Crystal; Space group; Case; Functional; Remark; Result; lab value
TiMoN; I-4m2; C substituting for N (next to 2 Mo and 4 Ti), under +0.8% of biaxial strain in the (001) plane, 25% C; GGA-PBE; -; DOS near E_F (about ±0.4 eV) 0.696 states/eV per atom; -
Pt₃Au₂Cu; C2/m, no. 12; (100) slab, thickness t = 4.2 Å; GGA-PBEsol; -; "average nearest-neighbour interatomic distance 2.657 Å; z_max − z_min of the slab's atomic positions 3.002 Å; shortest interatomic distance d_min 2.629 Å"; -
In₃Ga₉Te₂SeS₉; P31m, no. 157; -; PBE+D3(BJ); -; "mass density 4.507 g cm⁻³; average nearest-neighbour interatomic distance 2.446 Å; a-axis lattice constant 6.510 Å; unit cell dimension c 16.01 Å; average distance from Se to its 3 nearest neighbors 2.432 Å; average distance from Te to its 3 nearest neighbors 2.615 Å"; -
ordered Hf₀.₂₅Zr₀.₅Ti₀.₂₅O₂; P2, no. 3; -; GGA-PBEsol; -; "a-axis lattice constant 5.561 Å; lattice constant b 5.570 Å; unit cell dimension c 5.875 Å; lattice parameter β (conventional cell) 118.1 deg"; -
Fe₂Co₃NiO₈; R3̄m, no. 166; -; RPBE; doubtful: it includes the strain energy of another functional's geometry; enthalpy of formation -0.9 eV per atom; -
PtPdSi₂; Pmn2₁, no. 31; (100) slab, thickness t = 7.1 Å; PET-MAD-S 1.6 (machine-learned potential); -; specific surface energy 1.5 J m-2; -
NbWS₂Se₂; Cm, no. 8; phosphorus incorporated on the sulfur sublattice (P(S)) (next to 2 Nb and 1 W), 1-in-12 replacement; PET-OMat-S (machine-learned potential); doubtful: it includes the strain energy of another functional's geometry; ΔE_sub 1.9 eV; -
rock-salt ZrN; -; carbon incorporated on the nitrogen sublattice (C(N)), 1-in-16 replacement; r²SCAN; -; "a-axis lattice constant 4.594 Å; ⟨d_NN⟩ (dopant site, 6-fold coordination) 2.280 Å; change in cell volume per atom 0.515 %"; -
In₂GaAsSb₂; Imm2, no. 44; (010) slab, thickness t = 20.2 Å; GGA-PBE; doubtful: the k-points may have missed a band edge, or a crossing of bands; IP 4.5 eV; -
L10 MnGa; P4/mmm, no. 123; -; GGA-PBEsol; -; "DOS near E_F (about ±0.2 eV) 0.482 states/eV per atom; mean Fermi speed 5.044 10⁵ m/s; degree of spin polarisation around E_F -30.01 %; largest local magnetic moment (spin contribution) 2.530 μB"; -
CrNb₂CN₂; Imm2, no. 44; (010) slab, thickness t = 8.6 Å; DFT-LDA; -; electron work function 3.7 eV; -
RuPdGe2; P21; (100) surface, 9.7 Å film; GGA-PBEsol; -; calculated band gap 0.0 eV; -
PbSiCTe; -; neutral tellurium-on-lead antisite defect (Te(Pb)) in a sheet, supercell size: 36 atoms, reference: pure elements; GGA-PBE; doubtful: it includes the strain energy of another functional's geometry; energy of formation -0.1 eV; -
CoFe; Imma, no. 74; -; r²SCAN; -; calculated band gap 0.0 eV; CoFe (phase not stated): band gap = 0 eV (metallic, no gap)
ordered Al₀.₂In₀.₄Ga₀.₄P; I4̄m2, no. 119; arsenic incorporated on the phosphorus sublattice (As(P)) (next to 4 In), 1-in-25 replacement; PET-OMat-S (machine-learned potential); -; ΔE_sub 0.1 eV; -
Si2N2O; Cmc21; F substituting for O, 1 in 6; GGA-PBE; -; "a-axis lattice constant 9.151 Å; lattice constant b 5.563 Å; unit cell dimension c 4.899 Å; ⟨d_NN⟩ (dopant site, 2-fold coordination) 1.899 Å; change in cell volume per atom 2.411 %"; -
CaLi₂; I4/mmm, no. 139; (100) slab, thickness t = 5.7 Å; GGA-PBEsol; -; "average nearest-neighbour interatomic distance 3.215 Å; z_max − z_min of the slab's atomic positions 4.088 Å; shortest interatomic distance d_min 3.104 Å"; -
TiTaAl6; P4/mmm; neutral Al-on-Ta antisite, 32-atom cell, from the pure elements; GGA-PBE; -; energy of formation 1.9 eV; -
HfTa2C3; P-3m1; (10-10) surface, 11.0 Å film; GGA-PBEsol; -; electron work function 4.5 eV; -
MoTe₂; -; neutral tellurium vacancy defect (Vac(Te)) in a sheet, supercell size: 36 atoms; GGA-PBEsol; -; electron affinity (EA) 4.1 eV; -
alpha-LiFeO2-type LiInO₂; -; (110) slab, thickness t = 4.6 Å; GGA-PBEsol; -; electron affinity (EA) 3.9 eV; -
HfSn₃S₄Se₄; -; atomically thin sheet; DFT-LDA; doubtful: it includes the strain energy of another functional's geometry; mixing energy relative to isostructural HfSSe and SnSSe sheets 42.05 meV atom⁻¹; -
CaY₂Te₂Se₂; P2/m, no. 10; -; GGA-PBEsol; -; "longitudinal sound velocity v_l (polycrystalline) 3.859 km s⁻¹; transverse acoustic velocity v_T in polycrystalline form 2.280 km s⁻¹; Debye temperature (elastic) 240.7 K"; -
PdSe; P6₃/mmc, no. 194; -; r²SCAN; -; volume per atom 18 Å3/atom; PdSe (P42/mbc): volume = 19.50 Å³/atom (153 K, diffraction)